formula  space group  case  functional  remark  result  observed
WMoS2Se2  Pm  -  r2SCAN+D3(BJ)  -  volume 19.3 Å³/atom  -
PdAs2  C2/c  Au substituting for Pd, 1 in 18  PBE  doubtful: it includes the strain energy of another functional's geometry  substitution energy 0.68 eV  -
HfTa2C3  Immm  substitutional B impurity at the C site (site 2 of 2), 6.67% B substitution  vdW-DF-C09  -  density of states within about 0.4 eV of the Fermi level 0.271 states/eV per atom  -
ordered Sn0.75Ge0.25Se2  P2/m  isolated sheet, thickness of 2 layers  HSE06@PBE  -  electron affinity 5.33 eV  -
Ti4MoN5  C2/m  neutral Ti-site vacancy (site 2 of 2), relative to the pure elements, supercell of 30 atoms  r2SCAN  -  formation energy 2.62 eV  -
Mn2SeTe  R3m  -  PET-OMat-S (machine-learned potential)  not the ground state; without LO-TO splitting  highest zone-center phonon 204 cm-1  -
In3PAsSb(100) slab  Imm2  slab thickness = 8.9 Å  PBEsol  doubtful: it includes the strain energy of another functional's geometry  surface energy 0.54 J/m2  -
ordered TaSi0.5Ge0.5  Imm2  -  vdW-DF-C09  -  density of states within about 0.4 eV of the Fermi level 0.421 states/eV per atom  -
W6Mo(110) slab  C2/m  slab thickness = 13.0 Å  EAM (force field)  -  surface energy 2.82 J/m2  -
HfMoN2(11-20) slab  P-6m2  slab thickness = 5.9 Å  LDA  -  density of states within about 0.2 eV of the Fermi level 0.656 states/eV per atom  -
Ga3P2As(010) slab  Imm2  slab thickness = 17.5 Å  LDA  -  surface energy 0.98 J/m2  -
PdNi(10-10) slab  R-3m  slab thickness = 6.2 Å  PBE  -  magnetic moment 0.53 μB/atom  -
InAlPSb(11-20) slab  P3m1  slab thickness = 8.5 Å  PET-OMat-S (machine-learned potential)  -  surface energy 0.23 J/m2  -
NiIn2(101) slab  I4/mcm  slab thickness = 10.5 Å  PET-OMat-S (machine-learned potential)  -  surface energy 0.64 J/m2  -
RuSeTe(100) slab  Pmn21  slab thickness = 9.9 Å  RPBE  -  electron affinity 4.54 eV  -
T′-La2CuO4  I4/mmm  -  MACE-MPA-0 (machine-learned potential)  -  volume 14.7 Å³/atom  La2CuO4 (Cmce): volume 13.58 Å³/atom (diffraction)
indium antimonide-I(110) slab  -  slab thickness = 6.9 Å  HSE06+D3(BJ)  -  ionization potential 4.93 eV  ionisation energy 4.77 eV (single crystal, (110) face, 300 K, p-type, 5e14 cm-3, photoelectric emission)
Zr2CN(11-20) slab  R-3m  slab thickness = 6.5 Å  PBEsol  -  surface energy 3.23 J/m2  -
Sn3ZnO4  Amm2  sheet, 2 layers  HSE06@PBE  -  theoretical smallest direct gap 2.465 eV  -
AgAl(11-20) slab  P-6m2  slab thickness = 6.0 Å  PBE  -  mean distance to the nearest neighbour 2.660 Å; distance between the film's outermost nuclei 4.176 Å; shortest distance between two atoms 2.657 Å  -
hexagonal gadolinium oxide(0001) slab  P-3m1  slab thickness = 17.5 Å  HSE06  -  electron affinity 1.69 eV  Gd2O3 (Ia-3): electron affinity 2.5 eV
double perovskite BYNO(110) slab  -  slab thickness = 11.9 Å  r2SCAN  -  surface energy 1.39 J/m2  -
Hf3VO8  C222  -  r2SCAN  -  magnetic moment 0.08 μB/atom  -
GaAl3As3Bi  R3m  neutral Ga-site vacancy, 32-atom host supercell  r2SCAN  -  mean outward shift of the defect site's first shell of neighbours -0.126 Å; largest shift of a host atom 0.219 Å  -
RuCoPt3Al5  Amm2  -  PET-OMat-S (machine-learned potential)  -  bulk modulus 182 GPa  -
B2 cobalt aluminide  Pm-3m  neutral Co-site vacancy, supercell of 32 atoms, under aluminum-rich conditions  LDA  doubtful: it includes the strain energy of another functional's geometry  formation energy 0.17 eV  -
Cd2ZnSSe2  I-4m2  -  r2SCAN+D3(BJ)  -  volume 25.2 Å³/atom  -
TiCoSi(010) slab  Pnma  slab thickness = 7.3 Å  PBEsol  -  work function 4.58 eV  -
BiSbSTe2  R3m  isolated sheet, thickness of 3 layers  PBEsol+D3(BJ)  doubtful  ionization potential 4.76 eV  -
C1b MnPtSb(110) slab  -  slab thickness = 11.0 Å  PBE  -  mean distance to the nearest neighbour 2.643 Å; distance between the film's outermost nuclei 9.220 Å; shortest distance between two atoms 2.536 Å  -
ordered Sn0.25Ge0.75  P3m1  neutral Ge-on-Sn antisite defect (site 2 of 2), supercell of 32 atoms, under tin-rich conditions  PW91  doubtful: it includes the strain energy of another functional's geometry  formation energy -0.42 eV  -
1T-HfS2  P-3m1  sheet, 1 layer  PBE0@PBE  -  electron affinity 4.43 eV  -